Computed values

Formula	Symmetry	Case	Theory	Result	experiment
GaAlNP	No. 26	-	GGA-PBEsol	lowest optical phonon at the zone centre (negative if imaginary) 103.4 cm⁻¹	-
KAgZnS$_{2}$	No. 13	-	SevenNet-l3i5 (machine-learned potential)	lowest optical phonon at the zone centre (negative if imaginary) 21.15 cm⁻¹	-
NaCuHgSnSe$_{4}$	No. 82	(110)-plane biaxial strain: -2.4%	r²SCAN	lowest optical phonon at the zone centre (negative if imaginary) 27.10 cm⁻¹	-
Sc$_{3}$Cu$_{2}$Zn	No. 123	ε_[110] = +1%, uniaxial	MACE-MPA-0 (machine-learned potential)	lowest optical phonon at the zone centre (negative if imaginary) 88.15 cm⁻¹	-
LaAlTe$_{2}$	No. 6	ε_[001] = -1.2%, uniaxial	PET-OMat-S (machine-learned potential)	lowest optical phonon at the zone centre (negative if imaginary) 72.72 cm⁻¹	-
full-Heusler TiRu$_{2}$Ge	-	-	HSE06	lowest optical phonon at the zone centre (negative if imaginary) 212.8 cm⁻¹	-
In$_{5}$P$_{2}$As$_{2}$Sb	No. 44	-	r²SCAN	lowest optical phonon at the zone centre (negative if imaginary) 40.86 cm⁻¹; mean lattice thermal conductivity at 300 K 13.93 W/(m K); mean lattice thermal conductivity at 300 K with a single isotope of each element 13.97 W/(m K)	-
ordered Hf$_{0.5}$Zr$_{0.5}$O$_{2}$	No. 31	-	GGA-PBEsol	lowest optical phonon at the zone centre (negative if imaginary) 89.98 cm⁻¹; mean electronic relative permittivity 6.030; long-wavelength refractive index (mean over directions) 2.456	-
Hf$_{2}$Ni$_{2}$Sn	No. 65	-	PET-OMat-S (machine-learned potential)	lowest optical phonon at the zone centre (negative if imaginary) 89.16 cm⁻¹	-
Nb6TaAl	Cmmm	-	GGA-PBEsol	lowest optical phonon at the zone centre (negative if imaginary) 106.3 cm⁻¹; electron-phonon coupling constant λ 0.867; electrons' mean free path at 300 K 2.455 nm	-
n = 2 Ruddlesden–Popper Sr$_{3}$Ti$_{2}$O$_{7}$	-	(001) in-plane biaxial strain of +1.6%, no out-of-plane cell relaxation	GGA-PBEsol	lowest optical phonon at the zone centre (negative if imaginary) -88.55 cm⁻¹; mean electronic relative permittivity 5.418; long-wavelength refractive index (mean over directions) 2.328; birefringence (extraordinary less ordinary index) -0.047	unstrained Sr3Ti2O7 (I4/mmm): electronic permittivity = 4.7 (powder, infrared reflectivity fit)
copper(II) oxide	No. 216	ε_[110] = -1.2%, uniaxial	LDA	lowest optical phonon at the zone centre (negative if imaginary) 381.3 cm⁻¹	-
Nb$_{2}$Os	No. 164	-	MACE-MPA-0 (machine-learned potential)	lowest optical phonon at the zone centre (negative if imaginary) 119.1 cm⁻¹	-
scheelite-type barium tungstate	-	-	r²SCAN	lowest optical phonon at the zone centre (negative if imaginary) 62.16 cm⁻¹; mean electronic relative permittivity 3.267; long-wavelength refractive index (mean over directions) 1.808; birefringence (extraordinary less ordinary index) -0.001	refractive index = 1.84
Na2ThAs2	P-3m1	-1.2% biaxial strain in the (11-20) plane	LC-ωPBE	lowest optical phonon at the zone centre (negative if imaginary) 106.1 cm⁻¹	-
GaY2BP4	Pm	-	GGA-PBEsol	lowest optical phonon at the zone centre (negative if imaginary) 41.75 cm⁻¹	-
lithium peroxide	No. 187	[0001], [11-20] shear strain component = +1.5%	GGA-PBEsol	lowest optical phonon at the zone centre (negative if imaginary) 223.5 cm⁻¹	-
SnN	No. 189	-	GGA-PBEsol	lowest optical phonon at the zone centre (negative if imaginary) 66.35 cm⁻¹	-
Na$_{2}$CsNbO$_{4}$	No. 121	(001) in-plane biaxial strain of -3%, no out-of-plane cell relaxation	BLYP+D3(BJ)	lowest optical phonon at the zone centre (negative if imaginary) 90.28 cm⁻¹; mean electronic relative permittivity 3.054; long-wavelength refractive index (mean over directions) 1.748; birefringence (extraordinary less ordinary index) 0.015	-
ruthenium diselenide	No. 12	[001], [010] shear strain component = +1.2%	r²SCAN+D3(BJ)	lowest optical phonon at the zone centre (negative if imaginary) 105.6 cm⁻¹	-
HfZr$_{2}$C$_{2}$	No. 166	-	PET-MAD-S 1.6 (machine-learned potential)	lowest optical phonon at the zone centre (negative if imaginary) 127.3 cm⁻¹	-
Ba$_{2}$BeN$_{2}$	No. 139	ε_[100] = -1.5%, uniaxial	GGA-PBEsol	lowest optical phonon at the zone centre (negative if imaginary) 64.38 cm⁻¹	-
SrPb$_{5}$Te$_{6}$	No. 12	-	MACE-MPA-0 (machine-learned potential)	lowest optical phonon at the zone centre (negative if imaginary) 31.33 cm⁻¹	-
Cs2PbGeBr6	R-3	at 3 GPa	GGA-PBEsol	lowest optical phonon at the zone centre (negative if imaginary) 16.34 cm⁻¹	-